First-principles data

Task: estimate the DFT-PBEsol result for YSi2 in P6/mmm.
Answer: V/N 18.6 Å³/atom
As measured, it has a volume of 17.53 Å³/atom (diffraction).

Q: What does DFT-HSE06 give for Sc$_5$SiTe$_4$ in I4/m ((001)-plane biaxial strain: +4.5%)?
A: The calculated energy gap is 0.00 eV.

Task: estimate the PET-OMat-S (machine-learned potential) result for La$_3$Ru$_2$Zn$_4$ in C2/m.
Answer: formation enthalpy -0.30 eV/atom

Q: What does MS1 give for NaFeF$_6$ in R$\bar{3}$ (remark: doubtful)?
A: The conduction-band effective mass is 5.81 m_0.

Q: What does DFT-HSE06 give for Zr$_2$Pt$_2$GaBi in I$\bar{4}$2d ((110)-plane biaxial strain: +2%)?
A: The strain perpendicular to the (110) plane is -1.646 %.

Q: What does BLYP give for La$_2$PdHgSb$_2$O$_2$ in P$\bar{4}$m2 (remark: doubtful: it includes the strain energy of another functional's geometry)?
A: The formation enthalpy is -1.84 eV/atom.

Q: What does DFT-PBEsol give for Mo$_2$VSi$_2$ in P4/mbm ((001)-plane biaxial strain: +2.4%)?
A: The V/N is 14.1 Å³/atom.

Task: estimate the DFT (LDA) result for HfSbTe$_4$ in C2 (remark: doubtful: it includes the strain energy of another functional's geometry).
Answer: relative energy taking the C2/m atomic ordering with 67% unlike-species pairs as zero 12.05 meV per atom

Task: estimate the DFT-HSE06 result for ordered V$_3$Sn$_{0.5}$Ge$_{0.5}$ in Pm$\bar{3}$.
Answer: V/N 14.0 Å³/atom

Q: What does DFT-HSE06 give for MgMoN2 in P63/mmc (-0.5% uniaxial strain along [11-20])?
A: The V/N is 9.5 Å³/atom.
When unstrained MgMoN2 (P63/mmc) is measured, the volume is 9.68 Å³/atom (298 K, diffraction).

Q: What does WC give for Pb$_3$Si in Pmma (remark: doubtful: it includes the strain energy of another functional's geometry)?
A: The formation enthalpy is 0.40 eV/atom.

Q: What does OFR2 give for MgSn2Sb2 in R-3m?
A: The DOS near E$_F$ (about ±0.2 eV) is 0.262 states/eV per atom.